Na3Fe5O9 (C2/c): calculated and measured properties

### Volume
| source | value | notes |
|---|---|---|
| r2SCAN+U+rVV10 | 12.49 Å³/atom | calculated |
| HSE06 hybrid DFT | 12.63 Å³/atom | calculated |
| r2SCAN+rVV10 | 12.32 Å³/atom | calculated |
| r2SCAN+U | 12.63 Å³/atom | calculated |
| expt. | 12.59 Å³/atom | diffraction |